LaScAl (No. 194) / DFT-PBE / net magnetization: 0.00 μB per atom
Li<sub>2</sub>MgPt (No. 225) / DFT-PBE / crystal density: 6.56 g/cm3 / energy above the convex hull of competing phases: 64 meV/atom / cohesive energy per atom: 3.03 eV atom⁻¹ / DOS at the Fermi level: 0.33 per eV per atom
Pb<sub>2</sub>DyTaO<sub>6</sub> (No. 146) / DFT-PBEsol (remark: 4f moments left out) / net magnetization: 0.00 μB per atom
Zr<sub>2</sub>BN (No. 63) / r²SCAN, Reuss's bound at 300 K / B<sub>R</sub> (300 K, r2SCAN): 203 GPa
Pb<sub>4</sub>Al<sub>2</sub>O<sub>7</sub> (No. 164) / DFT-HSE06 / net magnetization: 0.00 μB per atom
H<sub>20</sub>Si<sub>17</sub>O<sub>7</sub>F<sub>14</sub> (No. 1) / r²SCAN+rVV10 / mean atomic volume: 14.9 Å³ per atom
Na<sub>2</sub>TiO<sub>3</sub> (No. 12) / DFT-r2SCAN (remark: without LO-TO splitting) / top zone-centre optical mode: 632 cm^-1
TaPb<sub>4</sub>Se<sub>2</sub> (No. 156) / r²SCAN+rVV10 / ΔE<sub>f</sub>: -0.42 eV atom⁻¹
Mg<sub>3</sub>N<sub>2</sub> (No. 167) / DFT-r2SCAN / crystal density: 2.80 g/cm3 / energy above the convex hull of competing phases: 56 meV/atom / cohesive energy per atom: 3.81 eV atom⁻¹; vs observed: Mg3N2 (Ia-3): cohesive energy = 442.96 kcal/mol (enthalpy of atomisation at 298.15 K); Mg3N2 (body-centred cubic, Ia-3): density = 2.71 g/cm³
BaZnH (P4/nmm) / r²SCAN+rVV10 / mean atomic volume: 25.3 Å³ per atom
AcRuH<sub>3</sub> (No. 221) / DFT-PBEsol / crystal density: 9.73 g/cm3 / DOS at the Fermi level: 0.32 per eV per atom
Tl<sub>3</sub>InCl<sub>4</sub> (No. 166) / G0W0 with spin-orbit coupling / calculated energy gap: 2.86 eV
HfSiS (No. 129) / anisotropic Eliashberg theory in PBEsol / T<sub>c</sub> obtained by solving the anisotropic Eliashberg equations: 0.0 K
CaCu<sub>4</sub>Be (No. 187) / DFT-r2SCAN / net magnetization: 0.00 μB per atom
KLiSe (No. 194) / r²SCAN+rVV10 / min. optical phonon freq.: 73 cm^-1 / highest Γ-point phonon frequency including LO–TO splitting: 410 cm^-1 / combined spectral width of the hyperbolic regions: 91 cm^-1
FeCoSi4 (P4/mmm) / DFT-r2SCAN / max. atomic moment: 0.45 μB / volume magnetization μ<sub>0M</sub>: 0.07 T / absolute spin polarisation at the Fermi level: 24 % / energetic preference for ferromagnetism over the lowest-lying alternative ordering: 6 meV per magnetic atom
K<sub>2</sub>RhInH<sub>6</sub> (No. 225) / DFT-HSE06 / calculated energy gap: 1.20 eV
Cs<sub>2</sub>LiBiBr<sub>6</sub> (No. 225) / r²SCAN+rVV10 / mean atomic volume: 33.9 Å³ per atom
TlBiF4 (P4/mmm), temperature: 300 / PET-OMAD, anharmonic (SCPH), static frequency at 300 K (on a structure that the potential relaxed and DFT didn't) / static SCPH frequency of the lowest zone-center optical mode at 300 K using an MLIP: 43 cm^-1
LiCuH<sub>3</sub> (No. 221) / DFT-r2SCAN / net magnetization: 0.00 μB per atom
Mg<sub>3</sub>W<sub>4</sub>Se<sub>8</sub>Br<sub>6</sub> (No. 149) / r²SCAN+rVV10 with independent particles and HSE06's gap / high-frequency dielectric constant ε<sub>∞</sub> in the independent-particle approximation: 7.24 / difference in optical absorption threshold between polarizations: 1.31 eV / photovoltaic efficiency limit for an absorber thickness of 500 nm: 22.2 % / optical absorption coefficient α at 589 nm: 8.49 per μm
CsYTe2 (R-3m) / r²SCAN+rVV10 / maximum eigenvalue of the hole effective-mass tensor: 30.17 m_e / hole density-of-states effective mass: 1.35 m_e / vertical energy spacing from the valence band edge to the next band below: 0.00 eV / minimum splitting between the top two valence bands near the VBM: 0.00 eV
SrPdH (No. 123) / DFT-PBEsol / electrical resistivity at 300 K: 8.8 uOhm cm
rock-salt SnSe / DFT-r2SCAN / ΔE<sub>f</sub>: -0.41 eV atom⁻¹; vs observed: SnSe (Pnma): formation enthalpy = -21.7 kcal/mol (298 K, hot-zone calorimetry)
3R beta-CuSCN / DFT-r2SCAN / net magnetization: 0.00 μB per atom
K<sub>2</sub>GeCl<sub>6</sub> (No. 87) / r²SCAN+rVV10 / net magnetization: 0.00 μB per atom
Li<sub>2</sub>BC (No. 160) / r²SCAN+rVV10, for the best-conducting or the mean polarisation / ħω at interband Im ε = 1 (best-conducting or mean polarization): 2.94 eV / energy ħω_pl of the lowest plasma resonance (highest-conductivity or mean polarisation): 2.57 eV
K2BrCl5 (P21/c) / r²SCAN+rVV10 / net magnetization: 0.00 μB per atom
Ca2CrSbO6 (P21/c) / r²SCAN+U / mean atomic volume: 11.5 Å³ per atom
KIn(CO3)2 (Pbcn) / DFT-r2SCAN / ΔE<sub>f</sub>: -1.71 eV atom⁻¹
perovskite MnTiO<sub>3</sub> / r²SCAN+U / ΔE<sub>f</sub>: -2.79 eV atom⁻¹; vs observed: MnTiO3 (R-3): formation enthalpy = -1359 kJ/mol (298 K, Kubaschewski's thermochemical tables)
K<sub>2</sub>PdSe<sub>2</sub> (No. 71) / DFT-HSE06 / calculated energy gap: 1.65 eV